DFT results

At the GGA-PBEsol level, the Cd_Pb defect in L12 PbPt₃ (1 out of 8) shows a unit cell dimension a of 4.057 angstrom, a ⟨dNN⟩ (dopant site, 12-fold coordination) of 2.838 angstrom and a ΔV_atom/V_atom of -0.869 %.
According to PET-OMat-S (machine-learned potential), the Zr_In defect in rhombohedral indium oxide (1 out of 12) has a substitutional energy of -4.5 eV.
At the r²SCAN level, the (0 1 0) orthorhombic AlGa₂As₃ surface (Imm2, #44) (thickness t = 6.0 Å) shows an electron affinity χ of 4.9 eV.
At the GGA-PBEsol level, the (1 1 0) monoclinic MoHfN₂O₂ surface (C2/m, #12) (thickness t = 3.7 Å) (remark: doubtful: the cells may differ in a second way, such as a distortion that only some of them made, so their differences needn't come from the stated change) shows a surface energy of 0.7 J m-2.
At the GGA-PBEsol level, a sheet of GeSe shows an electron affinity χ of 3.4 eV.
According to GGA-PBEsol, the Si_In defect in CuPt-ordered GaInP₂ (R3m, #160) (1 out of 7) has a unit cell dimension a of 3.971 angstrom, a c of 19.54 angstrom, a ⟨dNN⟩ (dopant site, 4-fold coordination) of 2.276 angstrom and a ΔV_atom/V_atom of -2.028 %.
According to SevenNet-0 (machine-learned potential), a neutral Sc-on-Ru antisite in ScRu (R-3m) (under +2% of biaxial strain in the (111) plane, 32-atom cell, Sc-rich) has a formation enthalpy of -0.3 eV.
At the BLYP level, orthorhombic PtZrSi₂ (Pmn2₁, #31) shows a DOS near EF (about ±0.2 eV) of 0.277 states/eV per atom.
At the PET-MAD-S 1.6 (machine-learned potential) level, rock-salt NaBr (Fm-3m) shows a Hill shear modulus of 13.64 GPa, an aggregate Young's modulus Y (VRH) of 34.02 GPa, an elastic constant C11 of 47.62 GPa, an elastic constant C12 of 9.82 GPa, an elastic constant C44 of 10.94 GPa and a VRH Poisson's ratio of 0.247. As measured, it has a shear modulus of 12 GPa (polycrystal, 298 K), a Young's modulus of 29.26 GPa (NaCl structure, polycrystal, 298 K, Voigt-Reuss-Hill average of single-crystal constants, from single-crystal elastic constants), a C11 of 38.7 GPa (rock-salt, single crystal, 293 K), a C12 of 10.01 GPa (cubic, single crystal, 300 K), a C44 of 9.9 GPa (295 K) and a Poisson's ratio of 0.27 (single crystal, 300 K, isotropic average of handbook single-crystal elastic constants).
According to DFT-LDA, the O_N defect (site 1 of 5) in orthorhombic In₂Sc₂YN₅ (Imm2, #44) (1 out of 15) has a substitutional energy of -2.6 eV.
At the DFT-LDA level, the P_O defect in tetragonal tin monoxide (1 out of 16) (remark: doubtful: it includes the strain energy of another functional's geometry) shows a substitutional energy of 5.6 eV.
At the PW91 level, monoclinic Ga₅N₂PSbAs (Cm, #8) (remark: doubtful: it includes the strain energy of another functional's geometry) shows a formation enthalpy of -0.1 eV per atom.